{"compound": "Ag4Zn7In4AsTe16", "space_group": "I-4", "method": "HSEsol", "volume per atom [Å3/atom]": 30.8}
{"compound": "LiGdCu4", "space_group": "F-43m", "method": "DFT-r2SCAN", "volume per atom [Å3/atom]": 15.0}
{"compound": "BaCdSbF", "space_group": "P4/nmm", "method": "r2SCAN+rVV10", "volume per atom [Å3/atom]": 25.5, "measured": "volume 25.53 Å³/atom (200 K, diffraction)"}
{"compound": "Ni2Rh3", "space_group": "C2/m", "method": "DFT-r2SCAN", "volume per atom [Å3/atom]": 12.6}
{"compound": "TaNb", "space_group": "Cmmm", "method": "DFT-r2SCAN", "volume per atom [Å3/atom]": 18.0}
{"compound": "AlTaO4", "space_group": "Pbcn", "method": "DFT-r2SCAN", "volume per atom [Å3/atom]": 10.0, "measured": "volume 10.06 Å³/atom (diffraction)"}
{"compound": "LaSnO", "space_group": "P4/nmm", "method": "DFT-r2SCAN", "volume per atom [Å3/atom]": 23.4}
{"compound": "AgCuCdSnSe4", "space_group": "I-4", "method": "DFT-HSE06", "volume per atom [Å3/atom]": 26.5}
{"compound": "Ag16Be7NiGe8S32", "space_group": "C2", "method": "r2SCANh", "volume per atom [Å3/atom]": 19.9}
{"compound": "ScInS3", "space_group": "I41/amd", "system": "no spin", "method": "r2SCAN+rVV10", "volume per atom [Å3/atom]": 23.1}
{"compound": "Cu2Au5Al", "space_group": "Pbam", "method": "DFT-r2SCAN", "volume per atom [Å3/atom]": 15.7}
{"compound": "ZrS", "space_group": "P4/nmm", "method": "DFT-r2SCAN", "volume per atom [Å3/atom]": 18.0, "measured": "volume 19.88 Å³/atom (diffraction)"}
{"compound": "SrIr2Ge2", "space_group": "I4/mmm", "method": "r2SCAN+rVV10", "volume per atom [Å3/atom]": 18.8}
{"compound": "HfZn15Sn16Sb16P16", "space_group": "P1", "method": "r2SCAN+rVV10", "volume per atom [Å3/atom]": 26.6}
{"compound": "Tm2(SO4)3", "space_group": "Pbcn", "method": "DFT-HSE06", "volume per atom [Å3/atom]": 15.8}
{"compound": "MgHfO3", "space_group": "R-3", "method": "DFT-HSE06", "volume per atom [Å3/atom]": 11.5}